DFT results

With LDA, we obtain for tetragonal BiMnLaO (P4/nmm) (at 4 GPa) a computed band gap Eg of 0.35 eV. Calculations on monoclinic CrFeSi₂ (P2₁) (+3% uniaxial strain along [100], other dimensions held) with rSCAN yield a net spin moment of 0.47 μ_B/atom. Calculations on monoclinic ordered NiSi₀.₇₅Ge₀.₂₅ (Pm) with LDA yield an electronic density of states near the Fermi level (within about 0.2 eV) of 0.274 states/eV per atom. With non-SCC DFTB (tight binding), we obtain for β-silicon nitride an energy per atom referenced to the I4̄3d structure of -18.68 meV per atom. Calculations on tetragonal TiNbO₄ (I4̄m2) with PBEsol yield a ΔHf of -2.88 eV atom⁻¹. With PET-OMat-S (machine-learned potential), we obtain for tetragonal EuLaP₂O₈ (I4̄m2) (+2% biaxial strain in the (110) plane, other dimensions held) an energy relative to the unstrained structure of 8.469 meV per atom and an average of the two in-plane principal stresses (tension taken as positive) of 4.699 GPa. Calculations on trigonal NiCo₂Si₆ (P3̄m1) with PBEsol yield a ΔHf of -0.57 eV atom⁻¹. With LDA, we obtain for monoclinic ordered Sn₀.₂₅Si₀.₇₅O₂ (C2) a CBM effective mass of 0.68 m0. With r²SCAN+D3(BJ), we obtain for trigonal SnMoSi (P3₂12) (-3% biaxial strain in the (0001) plane) an energy relative to the unstrained structure of 33.30 meV per atom and an average of the two in-plane principal stresses (tension taken as positive) of -11.82 GPa. With LDA, we obtain for tetragonal ordered MgS₀.₂₅Se₀.₂₅Te₀.₅ (P4̄2m) (-0.5% biaxial strain in the (001) plane) a mean atomic volume of 27.5 Å^3/atom. Calculations on spinel CdGa2O4 (Fd-3m) (-1% uniaxial strain along [110]) with PBE yield a theoretical density of 6.313 g/cm3, a mean nearest-neighbor separation of 2.051 Å, a minimum first-shell distance around Ga of 2.031 Å, a longest Ga bond length in the first coordination shell of 2.047 Å and a ⟨ε⊥⟩ of 0.327 %. In experiments on unstrained CdGa2O4 (spinel, Fd-3m), the density is 6.62 g/cm³ (X-ray density). Calculations on cubic AlFe₃Si (Pm3̄m) with PBE (remark: doubtful) yield an electronic density of states near the Fermi level (within about 0.2 eV) of 0.626 states/eV per atom and a spin polarisation in the vicinity of the Fermi level of -33.11 %. With MACE-MPA-0 (machine-learned potential), we obtain for rhombohedral WHf₄C₅ (R3̄m) a G_Hill of 203.1 GPa, an E_Hill of 500.6 GPa, a single-crystal elastic constant C11 of 563.9 GPa, a single-crystal elastic constant C12 of 169.7 GPa, a single-crystal elastic constant C13 of 193.2 GPa and a single-crystal elastic constant C33 of 569.0 GPa. Calculations on paraelectric antimony sulfoiodide (-1.2% uniaxial strain along [010]) with LDA yield a computed lowest direct bandgap of 1.541 eV. In experiments on unstrained SbSI (paraelectric, Pnma), the smallest direct gap is 1.88 eV (along c, 298 K, E parallel to c, absorption edge). Calculations on orthorhombic NiFeB₂ (Pmc2₁) (-1.5% uniaxial strain along [100]) with PBE yield an energy relative to the unstrained structure of 2.056 meV per atom and a tension-positive uniaxial stress of -4.604 GPa. With MACE-MPA-0 (machine-learned potential), we obtain for IrNiSi2 (Pmn21) (+2.25% shear strain between [100] and [001]) an energy relative to the unstrained structure of 2.582 meV per atom and a shear stress σs of 2.725 GPa. With PBE, we obtain for rhombohedral ordered HgTe₀.₅S₀.₅ (R3̄m) an electronic density of states near the Fermi level (within about 0.2 eV) of 0.497 states/eV per atom and a mean Fermi velocity ⟨vF⟩ of 5.213 10⁵ m/s. Calculations on tetragonal FeNi (P4/nmm) with r2SCAN yield a net spin moment of 1.70 μ_B/atom. In experiments on Fe0.5Ni0.5 (alloy, Fm-3m), the saturation moment per atom is 1.69 μB (experimental value quoted from Swartzendruber et al.). Calculations on monoclinic Zr₃Hf₃SiC₂N₃ (Cm) with PBEsol yield a length of lattice vector a of 5.789 Å, a cell length b of 10.01 Å, a c-axis length of 5.749 Å, a theoretical density of 9.566 g/cm3, a mean nearest-neighbor separation of 2.246 Å and a conventional unit cell angle β of 109.7 °. Calculations on trigonal AgRbBr₂ (P3̄m1) with PET-OMat-S (machine-learned potential) yield a mean atomic volume of 32.5 Å^3/atom. With LDA, we obtain for cubic antiperovskite Ba₃NAs (-0.5% uniaxial strain along [111]) an energy relative to the unstrained structure of 0.139 meV per atom and a tension-positive uniaxial stress of -0.299 GPa. With GLLB-SC, we obtain for Al7Ga2P3As6 (Cm) (-3% uniaxial strain along [100]) a hole conductivity effective mass (directional harmonic mean) of 0.285 m0. Calculations on a nanosheet of boron arsenide with HSE06 yield a computed lowest direct bandgap of 1.158 eV. Calculations on orthorhombic molybdenum monoboride (Cmcm) (on the lattice of CrB) with LDA yield an electronic density of states near the Fermi level (within about 0.2 eV) of 0.322 states/eV per atom and a mean Fermi velocity ⟨vF⟩ of 7.575 10⁵ m/s. Calculations on trigonal Ga₂InBN₄ (P3m1) (at 12 GPa) with GW (G0W0 from PBEsol) yield a computed lowest direct bandgap of 1.978 eV. With PBE0@PBE, we obtain for orthorhombic GaLuPAs (Pmm2) (+0.8% biaxial strain in the (010) plane) a computed lowest direct bandgap of 2.177 eV. With PET-OMat-S (machine-learned potential), we obtain for monoclinic WHfO₄ (Pc) (remark: without LO-TO splitting) a maximum zone-center phonon frequency (no LO-TO splitting) of 755 cm-1. With HSE06@PBE, we obtain for orthorhombic germanium selenide (Cmcm) a computed lowest direct bandgap of 1.118 eV. When GeSe (Pnma) is measured, the smallest direct gap is 1.15 eV (single crystal, room-temperature absorption). Calculations on tetragonal ScCsTl₂F₆ (I4/m) with r2SCAN yield a ΔHf of -3.07 eV atom⁻¹. Calculations on tetragonal ordered IrGe₀.₅Si₀.₅ (P4/mmm) with PBEsol yield a theoretical density of 14.44 g/cm3, a mean nearest-neighbor separation of 2.575 Å, a length of lattice vector a of 2.884 Å, a c-axis length of 6.706 Å and an average Ir-site bond length (14 nearest neighbors) of 2.815 Å. With PBE+U, we obtain for monoclinic Sn₂V₃O₉ (Cc) a ΔHf of -2.17 eV atom⁻¹. Calculations on orthorhombic Ga₂InP₃ (Imm2) (+2% biaxial strain in the (001) plane, other dimensions held) with PET-MAD-S 1.6 (machine-learned potential) yield an energy relative to the unstrained structure of 8.670 meV per atom and an average of the two in-plane principal stresses (tension taken as positive) of 3.033 GPa.